Crystal & Space group & System & experiment & Functional & Calculated electronic band gap [eV] \\
\hline
TaS2 & #166 & at p = 4 GPa & - & MGGAC & 0.00 \\
ordered Sb0.5P0.5As2Al2 & #44 & - & - & HSE06 & 0.00 \\
LaAgSeTe & #166 & - & - & r2SCAN0 & 3.04 \\
YF3 & P63/mmc & - & - & PBE0-1/3 & 11.69 \\
rhombohedral In2O3 & - & [1-100]–[11-20] shear strain: +4.5% & unstrained In2O3 (corundum (α), R-3c): optical gap 3.7 eV & HSE06 & 2.70 \\
C3H5N9 & #2 & -1% (001) biaxial strain & - & HSE06+D3 & 4.65 \\
Sr3Ta2TiO9 & P-3m1 & -0.8% uniaxial strain along [11-20] & - & HSE06 & 0.00 \\
CsPdO6I & #149 & - & - & MS2 & 2.26 \\
CBr2Se4 & #33 & +1.5% [010] uniaxial strain, lateral dimensions fixed & - & DSH & 3.03 \\
TeSe3O & #1 & +1.5% [010] uniaxial strain & - & mTASK & 1.75 \\
CdB2O4 & I4/m & -3.6% uniaxial strain along [001], other dimensions held & - & HSE06 & 4.22 \\
CrFeIr2 & #47 & +2% (001) biaxial strain & - & LDA & 0.00 \\
K2NaLaF6 & #87 & - & - & RS-DDH & 11.07 \\
CsPbBr3 & #127 & - & - & B3LYP & 3.15 \\
LiTaO3 & Pnma & at 3 GPa & LiTaO3 (R3c) at ambient pressure: band gap 4.5 eV (UV absorption edge) & HSE06 & 4.35 \\
LiNbCl6 & #148 & - & - & LDA & 2.04 \\